Simulation summary

[rev-vdW-DF2] Sn2SSe3 (P21/m), sheet, 3 layers (remark: doubtful): E_vac − E_VBM = 6.2 eV
[PBEsol] tetragonal Sr2ZrTiO6 (strontium zirconium titanium oxide) (I4/m), (100) surface, 11.2 Å thick film: E_vac − E_VBM = 6.2 eV
[PBE+rVV10L] (001) monoclinic lutetium orthotantalate surface (P2/c), 10.5 Å thick film (remark: doubtful: it includes the strain energy of another functional's geometry): E_surf = 1.5 J m⁻²
[PBEsol] Zn4Si3GeN8 (P1), O substituting for N (site 6 of 8), 1 in 16: substitution energy E_sub = -0.1 eV
[r2SCAN] In2GaPAs2 (P3m1), Si substituting for In (next to 3 As and 1 P), 1 in 8 (remark: doubtful: it includes the strain energy of another functional's geometry): substitution energy E_sub = 1.0 eV
[r2SCAN] monoclinic BiSb3Se6 (Cm), Si atom occupying a Sb lattice site (site 1 of 3), on 1 of 9 sublattice sites (remark: doubtful: it includes the strain energy of another functional's geometry): substitution energy E_sub = 0.8 eV
[HSE06] (11-20) trigonal Hg3SeTe2 surface (P3m1), 4.5 Å thick film: electron affinity (EA) = 3.6 eV
[SevenNet-l3i5 (machine-learned potential)] monoclinic SrCaHf2O4F4 (Pm): ΔEf = -3.6 eV per atom
[HSE06] monoclinic Ge2SSe (P2_1/m): theoretical electronic band gap = 1.5 eV [experiment: Ge2SSe (alloy, Pnma): band gap = 1.38 eV (polarised absorption and photoreflectance)]
[r²SCAN+rVV10] cubic antiperovskite lithium oxide chloride, N atom occupying an O lattice site, on 1 of 8 sublattice sites (remark: doubtful: it includes the strain energy of another functional's geometry): substitution energy E_sub = 6.4 eV
[LDA] rhombohedral VGe2Sb (R3m): ΔEf = 0.2 eV per atom
[WC] CsK (P4/mmm), (110) surface, 12.2 Å film (remark: doubtful): N(E) within ~0.2 eV of EF = 0.931 states/eV per atom